{"compound": "WMoSe₂Te₂", "space_group": "No. 156", "method": "HSE", "calculated bandgap [eV]": 0.97}
{"compound": "WMoS₄", "space_group": "No. 164", "method": "rev-vdW-DF2", "calculated bandgap [eV]": 0.85, "experimental value": "WMoS4 (alloy, P63/mmc): band gap 1.4 eV (photoluminescence at ambient conditions)"}
{"compound": "GaAlBAs₃", "space_group": "No. 186", "method": "HSE", "calculated bandgap [eV]": 0.00}
{"compound": "MgAs₂O₆", "space_group": "No. 136", "system": "with the lattice vectors of MgSb₂O₆", "method": "GGA-PBE", "calculated bandgap [eV]": 0.00}
{"compound": "HfZrMo4", "space_group": "F-43m", "method": "GGA-PBE", "calculated bandgap [eV]": 0.00}
{"compound": "Al3GaO6", "space_group": "R3", "method": "PBE0", "calculated bandgap [eV]": 7.48, "experimental value": "Al3GaO6 (alloy, R-3c): band gap 7.88 eV (film, XPS energy-loss onset)"}
{"compound": "rock salt ScN", "space_group": "No. 225", "method": "SCAN", "calculated bandgap [eV]": 0.41, "experimental value": "band gap 0.9 eV"}
{"compound": "cubic SrTiO₃", "method": "GW (G0W0@LDA)", "calculated bandgap [eV]": 3.38, "experimental value": "band gap 3.25 eV (perovskite, ellipsometry)"}
{"compound": "MgHgSe₂", "space_group": "No. 156", "method": "HSE06@PBE", "calculated bandgap [eV]": 1.17}
{"compound": "LiPO₃", "space_group": "No. 167", "method": "GGA-PBEsol", "calculated bandgap [eV]": 3.67}
{"compound": "BaSnZr₂O₆", "space_group": "No. 25", "method": "PBE0@PBE", "calculated bandgap [eV]": 4.84}
{"compound": "BaSrPb₂O₆", "space_group": "No. 44", "method": "PBE0@PBE", "calculated bandgap [eV]": 1.45}
{"compound": "CsRbSnI₆", "space_group": "No. 216", "system": "uniaxially strained by +2.25% along [111], zero transverse strain", "method": "PBEsol+D3(BJ)", "calculated bandgap [eV]": 0.00}
{"compound": "GeSi₃", "space_group": "No. 166", "method": "HSE", "calculated bandgap [eV]": 0.97}
{"compound": "spinel NiCo₂O₄", "space_group": "No. 227", "method": "r²SCAN", "calculated bandgap [eV]": 0.00}
{"compound": "PbZnO2", "space_group": "P4/nmm", "method": "PBE+D3(BJ)", "calculated bandgap [eV]": 0.42}